Simulation summary

Al1 Ga1 In1 N3 (Cm) | PBE0@PBE | calculated direct gap Eg,dir: 3.050 eV
MgCoAsCl (P3m1) | SCAN | total magnetic moment per atom: 0.43 Bohr magnetons per atom
titanium(IV) oxide (P3121) | DFT (r2SCAN) (remark: without LO-TO splitting) | highest optical phonon frequency at Γ: 957 cm-1 [measured: TiO2 (rutile, P42/mnm): highest zone-centre phonon = 826 cm⁻¹ (Raman)]
lonsdaleite (C) (P63/mmc), at 2 GPa | GFN1-xTB (tight binding) | calculated energy band gap: 5.74 eV [measured: C (diamond, Fd-3m) at ambient pressure: band gap = 5.47 eV (300 K)]
Ge3 O8 Zr1 (Cmmm) | MACE-MPA-0 (machine-learned potential) | arithmetic mean of the Voigt and Reuss shear moduli: 104.0 GPa | aggregate Young's modulus Y (VRH): 262.4 GPa | Poisson's ratio (Hill): 0.262 | aggregate compressional wave velocity VP: 7.518 km s⁻¹ | polycrystalline transverse sound velocity: 4.268 km s⁻¹ | elastic-constant Debye temperature TD: 643.1 K
anatase-type zirconium oxide (I41/amd) | DFT (r2SCAN) (remark: doubtful: it includes the strain energy of another functional's geometry) | relative energy (fluorite-type polymorph taken as zero): -7.60 meV/atom
Zr2TiN3 (C2/m), C2/m order with 50% unlike pairs | DFT (PBE) | DOS near EF (about ±0.4 eV): 0.394 states/eV per atom | ΔE relative to the C2/m ordered structure (44% unlike pairs): 6.455 meV/atom
Sr2ZrTiO6 (Fm-3m) | r2SCAN0 | calculated energy band gap: 5.16 eV